First-principles data

DFT (r2SCAN) predicts that Na2La4Ta2S11O in P1 has a calculated band gap of 1.7 eV.
vdW-DF2 gives Ca3BiBrCl2 in P4/mmm a bulk modulus of 31 GPa.
r2SCAN+D4 gives Cd3ZnS3Te in P3m1 ((0001) biaxial strain, ε = +3%) an energy relative to the unstrained cell of 12.20 meV/atom and a mean in-plane stress, positive in tension of 2.439 GPa.
DFT (r2SCAN) gives 2H-AuAlO2 in P6_3/mmc a lowest optical phonon at the zone centre (negative if imaginary) of 58.97 cm⁻¹.
MACE-MPA-0 (machine-learned potential) gives Sc2In2AlN5 in R3m an elastic constant C44 of 90.61 GPa, a Poisson's ratio (Hill average) of 0.268, a longitudinal speed of sound in a polycrystal of 7.375 km/s, a transverse speed of sound in a polycrystal of 4.150 km/s and an elastic Debye temperature of 609.4 K.
vdW-DF3-opt2 predicts that Cs2RbIrCl6 in Fm-3m has a formation energy of -1.6 eV/atom.
PET-OMat-S+D3(BJ) (machine-learned potential) predicts that Ga3Al2PAs4 in R3m (-1.6% uniaxial strain parallel to [11-20]) has a volume of 22 Å³/atom.
DFT (PBEsol) predicts that LaRhH6 in R-3m has a hole mass (harmonic mean over directions) of 0.392 m_e, a shear modulus (Hill average) of 47.49 GPa, a Young's modulus (Hill average) of 116.7 GPa, an elastic constant C11 of 152.4 GPa and an elastic constant C12 of 40.18 GPa.
Experiment gives Sr2CrNbO6 (Fm-3m) at ambient pressure a band gap of 2.36 eV (diffuse reflectance). hybrid DFT (HSE06) gives Sr2CrNbO6 in C2/m (at 6 GPa) (remark: not the ground state) a calculated band gap of 3.2 eV.
r2SCAN+rVV10 predicts that Ni4InGe3 in Im-3m (constrained to the Ni4AlGe3 lattice) has a calculated band gap of 0.0 eV.
DFT (PBEsol) predicts that In5GaAs2Sb4 in C2 ((001) biaxial strain, ε = +3%) (remark: without LO-TO splitting) has a highest zone-center phonon frequency of 204 cm-1.
vdW-DF-cx predicts that MoAu in Pmmn (constrained to the TaAu lattice) has a density of states within about 0.2 eV of the Fermi level of 0.827 states/eV per atom.